First-principles data

Mg2HgZn5Te8 (P3m1) by hybrid DFT (HSE06) → crystal density 5.357 g/cc, ⟨dNN⟩ 2.696 angstrom, lattice parameter a 4.428 angstrom, lattice parameter c 29.15 angstrom, mean distance between the tellurium site and the 4 closest atoms 2.720 angstrom
CuAl3 (P-3m1) by DFT (r2SCAN) → in-plane ρλ product 7.920 10⁻¹⁶ Ω m², out-of-plane (c-axis) ρλ product 6.953 10⁻¹⁶ Ω m²
Co4N (Pm-3m), -3% biaxial strain in the (111) plane by DFT (r2SCAN) (remark: without LO-TO splitting) → top zone-centre optical mode 721 1/cm
Ba2P2O7 (C2/m) by hybrid DFT (HSE06) (remark: doubtful: it includes the strain energy of another functional's geometry) → E_form -2.89 eV/atom
Ti2ZrS2Se4 (P3m1, trigonal) by rVV10 → bulk modulus K 37 GPa
MgHgZn2S4 (I-42m) by DFT (PBEsol) → C13 58.90 GPa, C33 93.11 GPa, C44 32.80 GPa, Poisson's ratio (Hill) 0.343, polycrystalline P-wave velocity 4.609 km s⁻¹, polycrystalline transverse sound velocity 2.255 km s⁻¹
monoclinic HfO2, shear strain of +3.38% between the [001] and [010] directions by DFT (PBEsol) → lowest q = 0 optical phonon frequency ν_opt (minus sign if imaginary) 112.2 1/cm, mean electronic dielectric constant ε∞ 4.948, long-wavelength index of refraction (isotropic average) 2.224 [expt.: HfO2 (monoclinic, P21/c): refractive index = 2.03 (film, at 550 nm, spectroscopic ellipsometry); unstrained HfO2 (phase not stated): electronic permittivity = 4 (from refractive index squared)]
MoWSe3Te (P3m1, trigonal) by vdW-DF2 → E_form -0.36 eV/atom
RhPtScMg (F-43m, cubic) by DFT (PBEsol) (remark: without LO-TO splitting) → top zone-centre optical mode 303 1/cm
InZnAgMn (P4mm, tetragonal), uniaxially strained by -2.25% along [110] by PBEsol+DMFT → maximum dynamically screened moment of a d shell in the paramagnetic state 3.288 μB, max. instantaneous d moment 3.464 μB
Ti2GeSi2 (Immm, orthorhombic) by DFT (r2SCAN) → atomic volume 15.4 Å³ per atom
TiIrCoAl (F-43m), at 8 GPa by DFT (r2SCAN) (remark: without LO-TO splitting) → top zone-centre optical mode 350 1/cm
double perovskite ReBa2LiO6 (Fm-3m, cubic) by DFT (r2SCAN) → E_form -2.58 eV/atom
Bi4Te4SeS (P2/m) by HISS → calculated smallest direct gap 0.886 eV
In3Ga2B2Bi7 (R3m, rhombohedral) by PET-OMAD-S (machine-learned potential) → bulk modulus K 42 GPa
PdAg2S2 (Cmc2_1, orthorhombic) by DFT (r2SCAN) → me* 0.24 m_e